r²SCAN predicts that Al₄GaN₂P₃ [I4̄m2] (remark: doubtful: the gap is so narrow that the bands may be inverted) has a hole conductivity effective mass (directional harmonic mean) of 0.316 m_e.
DFT-LDA predicts that Cr₃MnSn₂ [P4mm] has an electronic density of states near the Fermi level (within about 0.4 eV) of 1.050 states/eV per atom.
Stillinger-Weber (force field) predicts that Cd5HgTe6 [P3m1] has a min. optical phonon freq. at Γ (imag. as negative) of 23.29 cm-1.
PET-OMat-S (machine-learned potential) predicts that BaF₆Ti [R3̄m] (-1.2% uniaxial strain along [11-20]) has a strain energy of 0.422 meV atom⁻¹ and a longitudinal stress in uniaxial tension (+) or compression (−) of -0.741 GPa.
HSEsol predicts that HMgPRa [P3m1] (-1% biaxial strain in the (0001) plane) has a V/N of 21.7 Å^3/atom.
TASK predicts that 1T-Se₂Sn has a calculated direct band gap of 1.909 eV. In the lab, it shows a smallest direct gap of 1.62 eV (CdI2 type, single crystal, 300 K, forbidden direct transitions, optical absorption edge).
HSE predicts that Al₂AuCuO₄ [P6̄m2] (1 + 1 superlattice) has a calculated electronic band gap of 2.11 eV.
DFT-LDA predicts that CN₂Zn [C2/m] has a calculated electronic band gap of 1.93 eV. Measurements on CN2Zn (I-42d) find a band gap of 4.32 eV (indirect gap).
DFT-LDA gives GeMoO₆SiSn [R3] (remark: doubtful: it includes the strain energy of another functional's geometry) an enthalpy of formation of -2.04 eV per atom.
r²SCAN predicts that Li₃S₄Sb [P4̄3m] (+1% biaxial strain in the (001) plane) has a min. optical phonon freq. at Γ (imag. as negative) of 125.1 cm-1, a ⟨ε∞⟩ of 4.148 and a static refractive index n(0) averaged over directions of 2.037.
LDA (VWN) gives Pd6CuAu2Zn3 [Cmmm] (at 10 GPa) an electronic density of states near the Fermi level (within about 0.4 eV) of 0.284 states/eV per atom.
r²SCAN gives BeZn7S5Se3 [P3m1] a V/N of 20.0 Å^3/atom.